First-principles data

PbCdSn2Se4 (P-1) | optB88-vdW (remark: doubtful: it includes the strain energy of another functional's geometry) | relative energy E$_{rel}$ (reference: P2/m ordering) -5.641 meV per atom
Ti$_2$WAl$_2$ (C2/m, No. 12) | r2SCAN | shortest bond length from Ti to its first coordination sphere 2.686 angstrom | maximum first-shell bond length around titanium 3.337 angstrom
Ba$_2$RuNbO$_6$ (P4/mmm, No. 123), P4/mmm ordering, 33% unlike pairs | r2SCAN | total magnetic moment per atom 0.12 μB/atom
BaNiGe$_3$ (I4mm, No. 107) | SevenNet-l3i5 (machine-learned potential) | lowest optical phonon frequency at Γ (imaginary shown as negative) 86.13 1/cm
Hg$_3$PI$_3$ (Pm, No. 6) | PET-OMAD-S (machine-learned potential) | lowest optical phonon frequency at Γ (imaginary shown as negative) 17.46 1/cm
AgZnCdTlS4 (Ama2) | PBEsol | relative energy E$_{rel}$ (reference: I-4 ordering) 11.73 meV per atom
NiVSb$_2$ (P6$_3$/mmc, No. 194) | LDA+SOC | density of states within about 0.2 eV of the Fermi energy 0.736 states/eV per atom
Li$_2$RhGa (F-43m, No. 216), biaxial ε$_∥$ = +1.2%, (001) plane | HSE12s | atomic volume 13.1 Å3/atom [expt.: unstrained Li2RhGa (F-43m): volume 13.72 Å³/atom (diffraction)]
titanium nitride (TiN) (I4/mmm, No. 139) | MACE-MPA-0 (machine-learned potential) | heat of formation -1.78 eV per atom [expt.: TiN (NaCl type, Fm-3m): formation enthalpy -336.6 kJ/mol]
FeCo$_2$Ge (P4/mmm, No. 123), (001) in-plane biaxial strain of +1.6%, no out-of-plane cell relaxation | MACE-MPA-0 (machine-learned potential) | strain energy per atom 7.396 meV per atom | mean in-plane normal stress in the tension-positive convention 6.052 GPa
C$_4$H$_{10}$F$_4$GeS$_2$ (P2$_1$/c, No. 14) | LDA (remark: doubtful) | hole conductivity effective mass (directional harmonic mean) 7.338 m_0
Rh$_3$PtAl$_4$ (R-3m, No. 166) | PET-OMat-S (machine-learned potential) | lowest optical phonon frequency at Γ (imaginary shown as negative) 97.88 1/cm
BaCaMn$_4$As$_4$ (Pm, No. 6) | PET-OMat-S (machine-learned potential) (remark: not the ground state) | G$_{Hill}$ 27.01 GPa | E$_{VRH}$ 67.15 GPa | Poisson's ratio (Voigt–Reuss–Hill average) 0.243 | speed of sound (longitudinal, polycrystalline) 3.735 km/s | speed of sound (shear waves, polycrystal) 2.176 km/s | Debye temperature derived from elastic moduli 263.5 K
Mg$_3$Y$_3$RhCuZn (P-6, No. 174) | r2SCAN | atomic volume 21.6 Å3/atom
Rb2Si2Se5 (C2/c), -3.6% biaxial strain in the (001) plane | HSE06 | atomic volume 33.1 Å3/atom
Pd3Al (Pm-3m), on the lattice of Pd3Sn | PBEsol+DMFT | maximum PM-phase persistent d-shell moment 0.045 Bohr magnetons | largest instantaneous d-shell moment m$_{inst}$ 0.692 Bohr magnetons | effective mass enhancement 1.081